Calculated properties

As measured, Mn5Sn3 (hexagonal NiIn type, P63/mmc) has a saturation moment per atom of 0.769 μB. We ran PBE on Mn₅Sn₃ (space group P6₃/mcm) and found that its magnetization M is 1.9 Bohr magnetons per atom.
When alpha′-Ag₃In (space group Pm3̄m) (-0.8% equibiaxial strain in (111)) is calculated with PBE, the average band velocity magnitude at EF is 11.79 10⁵ m/s and the average in-plane stress (tensile positive) is -0.490 GPa.
We ran PBE on Na₂H₂NI (space group Pm) and found that its enthalpy of formation is -0.3 eV/atom.
We ran PBE on rhombohedral Sb (space group R-3m) (remark: doubtful: it includes the strain energy of another functional's geometry) and found that its E − E(Pm3̄m) is -67.57 meV atom⁻¹.
We ran PBE on BiTaC2 (space group P3m1) and found that its computed E_gap is 0.0 eV.
We ran revTPSS on ordered VW₀.₅Mo₀.₅Te₄ (space group P3m1) (-1% equibiaxial strain in (0001)) and found that its magnetization M is 0.2 Bohr magnetons per atom.
When TiMoN2 (space group P-6m2) is calculated with PBEsol, the density is 7.386 g/cm3, the mean nearest-neighbour distance is 2.137 Å, the a-axis lattice constant is 2.840 Å, the lattice constant c is 5.529 Å and the mean distance d_avg of the 6 nearest atoms from the Ti site is 2.161 Å.
When CdHgV4O8 (space group F-43m) is calculated with LDA (remark: not the ground state), the atomic volume is 11 Å^3/atom.
We ran PBE on Co5Ge3C (space group P63/mcm) and found that its enthalpy of formation is 0.0 eV/atom.
In experiments on unstrained FePt (P4/mmm), the volume is 13.70 Å³/atom (diffraction). When L10 FePt (space group P4/mmm) (-0.5% biaxial strain in the (001) plane) is calculated with SevenNet-0 (machine-learned potential), the atomic volume is 14 Å^3/atom.
When rock-salt silver chloride (space group Fm3̄m) (-1.5% equibiaxial strain in (110)) is calculated with PBE+D3(BJ), the energy difference ΔE with respect to the unstrained lattice is 1.098 meV atom⁻¹ and the average in-plane stress (tensile positive) is -0.553 GPa.
When BiCu (space group P63/mmc) is calculated with r2SCAN, the density of states within about 0.2 eV of the Fermi energy is 0.404 states/eV per atom and the average band velocity magnitude at EF is 8.866 10⁵ m/s.
When GdYN₂ (space group P6̄m2) (at 15 GPa) is calculated with PET-OMat-S (machine-learned potential) (remark: without LO-TO splitting), the highest phonon wavenumber at q = 0 (without LO–TO splitting) is 476 1/cm.
Measurements on HgSe (F-43m) find a highest zone-centre phonon of 132 cm⁻¹ (far-infrared reflectivity). When zinc-blende mercury selenide (space group F4̄3m) is calculated with r2SCAN (remark: without LO-TO splitting), the highest phonon wavenumber at q = 0 (without LO–TO splitting) is 115 1/cm.
When Ba₂PbSnO₆ (space group Fm3̄m) is calculated with PBEsol, the atomic volume is 15 Å^3/atom.
We ran r2SCAN+rVV10 on InB₂N₃ (space group C2/m) and found that its density is 4.759 g/cm3, its mean nearest-neighbour distance is 1.552 Å, its a-axis lattice constant is 15.18 Å, its cell parameter along the b axis is 2.689 Å, its lattice constant c is 6.743 Å and its interaxial angle β in the conventional cell is 115.2 °.
When WMoS2Se2 (space group Pm) (-4.5% biaxial strain in the (001) plane, other dimensions held) is calculated with revPBE (remark: doubtful), the average electron effective mass is 0.41 m₀.
When ZrMoSi₂ (space group Pmm2) is calculated with PBEsol (remark: without LO-TO splitting), the highest phonon wavenumber at q = 0 (without LO–TO splitting) is 404 1/cm.
We ran PBE+D3(BJ) on ordered Sn₁.₅Ge₁.₅N₄ (space group R3̄m) (biaxially strained by +2.25% in the (0001) plane, cell otherwise fixed) and found that its average electron effective mass is 0.09 m₀.
We ran SevenNet-0 (machine-learned potential) on ordered VGe₀.₅Sn₀.₅ (space group R3m) (remark: without LO-TO splitting) and found that its highest phonon wavenumber at q = 0 (without LO–TO splitting) is 244 1/cm.
When NaCuB₂Te₄ (space group I422) (at 2 GPa) is calculated with PBEsol, the volume change is -4.245 %.
We ran PBEsol on Zn₃PBi (space group Pmm2) and found that its atomic volume is 22 Å^3/atom.
When ZnAl6SiN8 (space group Pm) (+1.5% biaxial strain in the (010) plane, other dimensions held) is calculated with PBEsol+D3(BJ), the computed E_gap is 3.2 eV.
We ran PBE on ordered Sn₀.₅Si₁.₅GeC (space group Pmm2) (uniaxial strain ∥ [010]: -1.5%) and found that its atomic volume is 17 Å^3/atom.
When hafnium carbide (space group P6̄m2) is calculated with LDA (remark: doubtful: it includes the strain energy of another functional's geometry), the E − E_rocksalt is 789.6 meV atom⁻¹.
We ran PBEsol on Hf₃WGe₃Si₅ (space group P2) (constrained to the Ti₃WGe₃Si₅ lattice) and found that its density of states within about 0.4 eV of the Fermi energy is 0.241 states/eV per atom.
We ran HSE06 on Y₃Sc₄N₇ (space group Cm) and found that its computed E_gap is 1.0 eV.
When Zr2SnMoTe8 (space group P2/m) is calculated with LDA (remark: not the ground state), the density of states within about 0.4 eV of the Fermi energy is 0.567 states/eV per atom and the maximum local spin moment is 0.000 μB.
We ran PBE+D3(BJ) on ordered Cd₀.₅Zn₀.₅O (space group P4/mmm) and found that its density of states within about 0.2 eV of the Fermi energy is 0.082 states/eV per atom.
When ordered Mg₂Ge₀.₅Si₀.₅O₄ (space group I4̄) is calculated with PBE, the atomic volume is 12 Å^3/atom.
We ran PBE+D3 on zinc-blende gallium antimonide (uniaxial strain ∥ [001]: +1.6%) and found that its lowest ω_opt(Γ) (< 0 if imaginary) is 211.7 1/cm.
We ran PBEsol on an isolated sheet of lead selenide and found that its valence band maximum below the vacuum level is 4.4 eV.